DFT results

Formula	Space group	System	Method	Remark	Result	experiment
NaInSb	P1	neutral In vacancy (9-fold site), 36-atom cell	HSE06	-	calculated widest gap in the density of states around E$_F$ 0.444 eV; calculated energy separation between the highest filled and lowest empty states 0.000 eV	-
stannite Cu$_2$ZnSiTe$_4$	I$\bar{4}$2m	nickel substituting for zinc (NiZn), 1 in 4	SOGGA11-X	-	calculated widest gap in the density of states around E$_F$ 1.219 eV; calculated energy separation between the highest filled and lowest empty states 0.000 eV; total spin magnetic moment of the cell 2 μB; max. atomic spin moment m$_s$ 1.121 μB	undoped Cu2ZnSiTe4 (tetragonal, I-42m): band gap = 1.47 eV
TlPO4	Cmcm	-	HSEsol	-	calculated widest gap in the density of states around E$_F$ 2.463 eV; calculated energy separation between the highest filled and lowest empty states 2.463 eV	-
Ca$_2$AsI	R$\bar{3}$m	-	DD-r2SCANH	-	calculated widest gap in the density of states around E$_F$ 2.778 eV; calculated energy separation between the highest filled and lowest empty states 2.778 eV	-
rock-salt CdS	-	-	HSE06	-	calculated widest gap in the density of states around E$_F$ 1.234 eV; calculated energy separation between the highest filled and lowest empty states 1.234 eV	CdS (hexagonal, P63mc): band gap = 2.42 eV
AgBO$_2$	I$\bar{4}$2d	phosphorus substituting for oxygen (PO), 1 in 16	r2SCAN+D3(BJ)	-	calculated widest gap in the density of states around E$_F$ 1.051 eV; calculated energy separation between the highest filled and lowest empty states 0.000 eV	-
Ba$_3$Y$_4$O$_9$	R3	lanthanum substituting for barium (LaBa) (site 3 of 3), 16.7% La	revM06	-	calculated widest gap in the density of states around E$_F$ 4.317 eV; calculated energy separation between the highest filled and lowest empty states 2.097 eV; total spin magnetic moment of the cell 1 μB; max. atomic spin moment m$_s$ 0.070 μB	undoped Ba3Y4O9 (R3): band gap = 5.59 eV (powder, diffuse reflectance)
K$_2$MgC$_2$O$_6$	R$\bar{3}$m	-	evGW0@r2SCAN	-	calculated widest gap in the density of states around E$_F$ 8.070 eV; calculated energy separation between the highest filled and lowest empty states 8.070 eV	-
M-type YTaO$_4$	-	carbon substituting for oxygen (CO) (3-fold site), 12.5% C	HSE06	-	calculated widest gap in the density of states around E$_F$ 2.150 eV; calculated energy separation between the highest filled and lowest empty states 2.150 eV; total spin magnetic moment of the cell 2 μB	undoped YTaO4 (C2/c): optical gap = 5.0 eV (single crystal, absorption edge from Tauc plots of polarized transmittance)
Sr$_2$ScGaO$_5$	Cm	-	HSE06	-	calculated widest gap in the density of states around E$_F$ 4.454 eV; calculated energy separation between the highest filled and lowest empty states 4.454 eV	-
tetradymite (Bi2Te2S)	R-3m	I substituting for Te, 1 in 14	HSE06+D3(BJ)	-	calculated widest gap in the density of states around E$_F$ 0.439 eV; calculated energy separation between the highest filled and lowest empty states 0.000 eV	undoped Bi2Te2S (R-3m): band gap = 0.22 eV (polycrystal, from the Seebeck coefficient against temperature)
InGaAsSb	P$\bar{4}$m2	neutral antisite gallium on the indium sublattice (GaIn), 32-atom cell	SCAN0	-	calculated widest gap in the density of states around E$_F$ 0.757 eV; calculated energy separation between the highest filled and lowest empty states 0.757 eV	-
Y$_2$S$_3$	Pnma	-	HSE12s	-	calculated widest gap in the density of states around E$_F$ 1.436 eV; calculated energy separation between the highest filled and lowest empty states 1.436 eV	Y2S3 (monoclinic, P21/m): band gap = 2.58 eV
Ga5Al3As8	P1	neutral As-on-Ga antisite (site 1 of 5), 32-atom cell	B3LYP	doubtful	calculated widest gap in the density of states around E$_F$ 0.711 eV	-
Cs$_5$H$_4$Br	C2/m	neutral cesium monovacancy (VCs) (next to 6 H), 30-atom cell	GGA-PBEsol	-	calculated widest gap in the density of states around E$_F$ 2.850 eV; calculated energy separation between the highest filled and lowest empty states 0.000 eV	-
Sr$_3$HfGe$_2$O$_9$	P$\bar{3}$m1	bismuth substituting for germanium (BiGe), 1 in 6	DD-r2SCANH	-	calculated widest gap in the density of states around E$_F$ 2.440 eV; calculated energy separation between the highest filled and lowest empty states 1.614 eV; total spin magnetic moment of the cell 1 μB; max. atomic spin moment m$_s$ 0.189 μB	-